r2SCAN predicts that orthorhombic AlRhCu<sub>2</sub>Ni<sub>2</sub> [Imm2] has an E<sub>f</sub> of -0.10 eV atom⁻¹.
r2SCAN predicts that cubic Mg<sub>6</sub>WO<sub>8</sub> [Fm-3m] has a Poisson's ratio (Voigt–Reuss–Hill average) of 0.227, a polycrystalline P-wave velocity of 7.423 km/s, a polycrystalline transverse sound velocity of 4.411 km/s and a Debye temperature (elastic) of 671.6 K.
HSE06 predicts that InVO4 [Cmcm] (+3% biaxial strain in the (001) plane) has a lattice constant a of 5.891 Å, a b-axis lattice constant of 8.839 Å, a c lattice constant of 6.512 Å, a ρ<sub>calc</sub> of 4.500 g/cm^3, an average nearest-neighbor distance of 1.780 Å and a distance from indium to the closest atom in its first coordination shell of 2.170 Å. As measured, InVO4 (Cmcm) has a = 5.765, b = 8.542, c = 6.592 Å (on the paper's own axes). As measured, unstrained InVO4 (phase not stated) has a density of 4.61 g/cm³ (crystalline phase).
r2SCAN gives spinel zinc gallate an average volume per atom of 10.4 Å³ per atom.
PBEsol predicts that TlAsH4 [C2] has a mean bond length between the Tl site and its 6 nearest neighbours of 2.667 Å.
rev-vdW-DF2 predicts that rhombohedral LaFBr<sub>2</sub> [R3m] has a hole effective mass (harmonic mean over directions) of 0.886 m0.
PBEsol predicts that triclinic V<sub>2</sub>AgO<sub>6</sub> [P-1] (external pressure of 4 GPa) has a lattice constant a of 3.572 Å, a b-axis lattice constant of 4.938 Å, a c lattice constant of 6.511 Å, a ρ<sub>calc</sub> of 5.131 g/cm^3, an average nearest-neighbor distance of 1.765 Å and a distance from oxygen to the closest atom in its first coordination shell of 1.670 Å.
PET-MAD-S 1.6 (machine-learned potential) predicts that hexagonal Cs<sub>4</sub>Na<sub>2</sub>SbP [P-6m2] (remark: without LO-TO splitting) has a highest phonon wavenumber at q = 0 (without LO–TO splitting) of 152 cm-1.